First-principles data

formula; symmetry; system; measured; functional; result
Bi2O2Se; I4/mmm; -1.6% uniaxial strain along [001]; unstrained Bi2O2Se (I4/mmm): volume = 18.49 Å³/atom (diffraction); PET-OMat-S+D3(BJ) (machine-learned potential); cell volume per atom 18 Å³/atom
ordered Hf0.25Ti0.75O2; Pmmm; uniaxial ε_[010] = +1.6%, ε⊥ = 0; -; GFN1-xTB (tight binding); "total energy per atom referenced to zero strain 2.135 meV atom⁻¹; uniaxial normal stress (compression negative) 4.299 GPa"
Ga3AsP2O12; C2; -1.6% equibiaxial strain in (001); -; DFT (PBEsol); electron band mass 0.58 m₀
Pb2CoMnLa2; P-4m2; -; -; DFT (PBEsol); net spin moment 0.8 μ_B/atom